| compound | symmetry | system | functional | remark | result | experiment |
|---|---|---|---|---|---|---|
| Zr3Ge3Ta2C2 | Fmmm, orthorhombic | - | AM05 | - | average volume per atom 16 Å³/atom | - |
| Zr5Co | P4/mmm, tetragonal | shear strain of +3% between the [100] and [001] directions | PBEsol | - | density of states within about 0.2 eV of the Fermi energy 1.086 states/eV per atom; strain energy per atom 2.656 meV/atom; τ_shear 1.421 GPa | - |
| CmNi2 | Fd-3m, cubic | - | PBEsol | not the ground state | density ρ 13.73 g/cm^3; avg. NN distance r_NN 2.641 angstrom; unit-cell parameter a 7.064 angstrom; mean Ni-site bond distance (CN = 6) 2.498 angstrom | - |
| gallium niobate (GaNbO4) | F-43m, cubic | +1.5% [110] uniaxial strain | N12 | - | average volume per atom 25 Å³/atom | unstrained GaNbO4 (C2): volume 12.59 Å³/atom (diffraction) |